Computed values

DFT (r2SCAN) gives Co2PdGa2 (space group Immm) a volume of 13.2 Å³ per atom.
r2SCAN+D4 gives tellurium dioxide (space group P21/c) a volume of 15.8 Å³ per atom. Experimentally, TeO2 (P41212) has a volume of 14.66 Å³/atom (diffraction).
DFT (r2SCAN) predicts that R8 Ge (space group R-3) has a shear modulus of 54 GPa and a Young's modulus of 127 GPa. Measurements on Ge (Fd-3m) find a shear modulus of 55 GPa (polycrystal, 298 K) and a Young's modulus of 132 GPa.
DFT (r2SCAN) predicts that Ni2AlSi (space group Fm-3m) has a shear modulus of 68.4 GPa and a Young's modulus of 184 GPa.
DFT (r2SCAN) gives LaAlSi2 (space group P-3m1) a formation energy of -0.56 eV per atom.
r2SCAN+U predicts that BaCaCo4O7 (space group Pna21) has a largest atomic moment of 2.77 μB, a magnetisation of 0.13 T and a lead of parallel spins over the best other order of -85 meV per magnetic atom.
DFT (r2SCAN) gives LaCu5Si (space group C2/m) (spin polarization neglected) a density of 7.34 g/cm³, a cohesive energy of 4.23 eV/atom and a states at Fermi level of 0.447 per eV per atom.
r2SCAN+U+rVV10 predicts that Ni2Mo2Cl11 (space group P-1) has a shear modulus of 7 GPa and a Young's modulus of 17 GPa.
DFT (r2SCAN) gives SrTa3Au (space group Pmma) a formation energy of -0.28 eV per atom.
DFT (r2SCAN) predicts that pyrite-type SiN2 has a magnetic moment of 0.00 μB per atom.
DFT (r2SCAN) gives ordered NiSb0.25As0.75 (space group P-6m2) a formation energy of -0.25 eV per atom.
DFT (r2SCAN) predicts that Sc2WN4 (space group R-3) has a formation energy of -1.38 eV per atom.
DFT (r2SCAN) predicts that La3Y2Si5 (space group C2/c) has a formation energy of -0.83 eV per atom.
r2SCAN+rVV10 predicts that rock-salt germanium telluride has a density of 6.33 g/cm³, an energy above competing phases of 49 meV/atom and a cohesive energy of 3.30 eV/atom. Experimentally, it has a density of 5.97 g/cm³ (NaCl type, solid at the melting point). Experimentally, GeTe (R3m) has a cohesive energy of 589 kJ/mol (heats of formation).
DFT (r2SCAN) predicts that MnCoB4 (space group Pmn21) has a formation energy of -0.17 eV per atom.
r2SCAN+rVV10 predicts that ZnSnO (space group Pm) has a density of 5.54 g/cm³, an energy above competing phases of 171 meV/atom and a cohesive energy of 3.60 eV/atom.